DFT results

crystal, space group, system, functional, remark, result, observed
Hg3Zn5S6Se2, P3m1, "point defect Ga_Hg (site 3 of 3), 1 in 9", r²SCAN, -, lattice parameter along the a axis 3.954 Å; c-axis length 26.59 Å; mean dopant-site bond length (CN = 4) 2.396 Å; relative change in mean atomic volume -0.221 %, -
ZrTi2N, Cmmm, -, r²SCAN, -, lattice parameter along the a axis 4.663 Å; b 8.490 Å; c-axis length 3.058 Å, -
LiGeSe2, P-1, "point defect S_Se (site 3 of 6), 1 in 24", HSE06, -, lattice parameter along the a axis 6.899 Å; b 8.770 Å; c-axis length 10.72 Å; mean shortest interatomic distance from the doping site 2.170 Å; relative change in mean atomic volume -0.427 %, -
HfZr2CrN4, I-4m2, -, r²SCAN, -, lattice parameter along the a axis 4.513 Å; c-axis length 8.953 Å, -
Ca2Rh3As, R-3m, -, r²SCAN, -, lattice parameter along the a axis 5.523 Å; c-axis length 11.92 Å, -
CuTi2O5, C2/c, -, r²SCAN, -, lattice parameter along the a axis 10.35 Å; b 4.995 Å; c-axis length 6.899 Å, -
AsNbO4, P-1, "Si substituting for As, 1 in 6", r2SCAN+rVV10, -, lattice parameter along the a axis 5.124 Å; b 5.123 Å; c-axis length 6.633 Å; mean dopant-site bond length (CN = 3) 1.643 Å; relative change in mean atomic volume -1.718 %, -
HfPtGe, Pnma, "point defect As_Ge, 1 in 8", r²SCAN, -, lattice parameter along the a axis 6.621 Å; b 3.963 Å; c-axis length 7.662 Å; mean dopant-site bond length (CN = 9) 2.713 Å; relative change in mean atomic volume 0.161 %, -
Cd3ZnTe4, Pm, "point defect Bi_Cd (site 1 of 3), 1 in 12", r²SCAN, -, lattice parameter along the a axis 7.568 Å; b 4.526 Å; c-axis length 7.959 Å; mean dopant-site bond length (CN = 4) 3.070 Å; relative change in mean atomic volume 1.743 %, -
Co3PdNi, Cmcm, -, PBEsol, -, lattice parameter along the a axis 2.535 Å; b 22.32 Å; c-axis length 4.029 Å; mass per unit volume 9.960 g/cc; mean distance to the closest neighbouring atom 2.451 Å; shortest interatomic distance d_min 2.426 Å, -
MgCu2Se2, -, "(11-20) film, about 8 Å thick (on the ordered crystal's own axes)", PBEsol, -, lattice parameter along the a axis 6.778 Å; b 7.025 Å; mean distance to the closest neighbouring atom 2.422 Å; thickness d from the bottommost to the topmost atom 6.356 Å, -
Pt2AgS4, I41/amd, "point defect Te_S, 1 in 16", r²SCAN, -, lattice parameter along the a axis 7.313 Å; c-axis length 10.32 Å; mean dopant-site bond length (CN = 4) 2.722 Å; relative change in mean atomic volume 1.900 %, -
Mn4Ir7Ge6, Im-3m, "point defect Fe_Mn, 1 in 8", r²SCAN, not the ground state, lattice parameter along the a axis 8.034 Å; mean dopant-site bond length (CN = 12) 2.843 Å; relative change in mean atomic volume -0.150 %, -
Zr15SnNb4C8N12, Cm, -, PBEsol, -, lattice parameter along the a axis 11.22 Å; b 6.474 Å; c-axis length 13.69 Å, -
Mg7In, Fm-3m, "point defect Sn_In, 1 in 8", r²SCAN, -, lattice parameter along the a axis 8.970 Å; mean dopant-site bond length (CN = 12) 3.171 Å; relative change in mean atomic volume -0.003 %, -
MoCo3Si4, R3, "point defect Ga_Si (next to 6 Co, 1 Mo and 6 Si), 1 in 16", r²SCAN, -, lattice parameter along the a axis 6.372 Å; c-axis length 8.076 Å; mean dopant-site bond length (CN = 13) 2.668 Å; relative change in mean atomic volume 0.613 %, -
Ti3InN, Pm-3m, "Sn substituting for Ti, 4.17% Sn", r²SCAN, -, lattice parameter along the a axis 4.212 Å; mean dopant-site bond length (CN = 2) 2.332 Å; relative change in mean atomic volume 2.253 %, -
Sr2ZrSnO6, P21/c, "point defect In_Sn, 1 in 4", r²SCAN, -, lattice parameter along the a axis 5.772 Å; b 5.799 Å; c-axis length 10.01 Å; mean dopant-site bond length (CN = 6) 2.131 Å; relative change in mean atomic volume 0.836 %, -
Zr3Co, Cmcm, -, r²SCAN, -, lattice parameter along the a axis 3.245 Å; b 10.76 Å; c-axis length 9.065 Å; mass per unit volume 6.978 g/cc; mean distance to the closest neighbouring atom 2.578 Å; mean Zr–neighbor distance (2 nearest neighbors) 2.582 Å, "a = 3.27, b = 10.84, c = 8.95 Å (diffraction, on the paper's own axes), density 7.07 g/cm³ (PuBr3 (BRe3) type)"
Zr4S7Se, P3m1, "point defect Hf_Zr (site 2 of 4), 1 in 12", r2SCAN+D3(BJ), -, lattice parameter along the a axis 3.680 Å; c-axis length 23.53 Å; mean dopant-site bond length (CN = 6) 2.593 Å; relative change in mean atomic volume -0.184 %, -
Hf2S (dihafnium sulfide), P63/mmc, "point defect B_S, 1 in 8", r²SCAN, -, lattice parameter along the a axis 3.381 Å; c-axis length 11.67 Å; mean dopant-site bond length (CN = 6) 2.473 Å; relative change in mean atomic volume -0.671 %, -
ZrSnSSe3, Pmn21, -, r2SCAN+D3(BJ), -, lattice parameter along the a axis 3.755 Å; b 6.650 Å; c-axis length 12.32 Å; mass per unit volume 5.171 g/cc; mean distance to the closest neighbouring atom 2.612 Å; average interlayer spacing 6.159 Å, -
Ta5NbC6, P-3m1, "point defect Mo_Nb, 1 in 4", PBEsol, -, lattice parameter along the a axis 3.139 Å; c-axis length 15.36 Å; mean dopant-site bond length (CN = 6) 2.222 Å; relative change in mean atomic volume -0.323 %, -
ZrIrPt2, P4/mmm, "point defect Hf_Zr, 1 in 8", r²SCAN, -, lattice parameter along the a axis 3.966 Å; c-axis length 4.048 Å; mean dopant-site bond length (CN = 12) 2.818 Å; relative change in mean atomic volume -0.141 %, -